First-principles data

Compound; Symmetry; System; Functional; Remark; Result; lab value
CaMgHf2P4; P4/mmm; neutral Ca-on-Hf antisite, 64-atom cell; PBE; -; DOS within ~0.4 eV of EF 0.294 states/eV per atom; -
wurtzite AlN (10-10); #186; 13.6 Å slab; HSEsol; -; theoretical electronic band gap 3.87 eV; bulk AlN (2H, P63mc): band gap = 6.2 eV (300 K)
rutile TiO2; P42/mnm; (100) surface, 6.9 Å film; PBE; -; EA 5.68 eV; TiO2 (rutile, P42/mnm): electron affinity = 4 eV (single crystal, derived from Au barrier height, assuming effective mass 9 m0, Au Schottky barrier)
Cu3 In2 Pd3; #25; Au substituting for Cu (site 3 of 3), 8.33% Au substitution; r2SCAN; -; "lattice constant a 3.806 Å; cell parameter along the b axis 4.020 Å; c lattice constant 7.947 Å; mean dopant-site bond length (CN = 12) 2.759 Å; ΔV_atom/V_atom 1.322 %"; -
wurtzite-stannite MgCu2SiSe4; -; -; PBE; -; volume per atom 22.9 Å³/atom; volume = 21.98 Å³/atom (293 K, diffraction)
Cd1 Hg2 S4 Zn1; #111; -; r2SCAN; -; theoretical electronic band gap 0.81 eV; -
WMo7N8; Pmm2; neutral N vacancy (site 3 of 4), 32-atom cell; PBEsol; -; DOS within ~0.4 eV of EF 0.407 states/eV per atom; -
P1 Sb1; #39; atomically thin sheet, 2-layer-thick film; PBE+D3(BJ); doubtful; ionization potential 3.84 eV; -
La2Ni3PdZn3Ge3; P3m1; -; r2SCAN; doubtful: it includes the strain energy of another functional's geometry; mixing enthalpy with respect to P6/mmm La2Pd4Zn3Ge3 and P6/mmm La2Ni4Zn3Ge3 10.22 meV per atom; -
C1 Si5 (100); #119; slab thickness 3.6 Å, H-passivated; r2SCAN+rVV10; -; theoretical minimum vertical band gap 1.139 eV; -
CuPt-ordered In0.5Ga0.5P (11-20); -; 8.0 Å slab; LDA; doubtful: it includes the strain energy of another functional's geometry; specific surface energy 0.81 J/m^2; -
Ba2 O9 Sr1 Ti3; #99; Ga substituting for Ti (site 3 of 3), sublattice concentration 1/6; AM05; doubtful: it includes the strain energy of another functional's geometry; substitutional energy 5.69 eV; -
Ge2 Se1 Sn1 Te2 (11-20); #156; 4.2 Å slab; PBEsol; -; theoretical minimum vertical band gap 0.691 eV; -
B4 W1; #71; at a (001) biaxial strain of +1.5%; PBEsol; -; "lattice constant a 3.002 Å; cell parameter along the b axis 5.026 Å; c lattice constant 5.753 Å"; -
O5 Pb2 W1; #12; Sb substituting for Pb (5-fold site), 12.5% Sb substitution; PBEsol; -; "cell parameter along the b axis 5.782 Å; c lattice constant 7.364 Å; mean dopant-site bond length (CN = 5) 2.316 Å; ΔV_atom/V_atom -2.022 %"; -
Al2 Ga2 In1 N6 Sc1; #8; -; PBE; -; "average bond length from Ga to its 4 closest atoms 1.983 Å; average bond length from Sc to its 4 closest atoms 2.094 Å"; -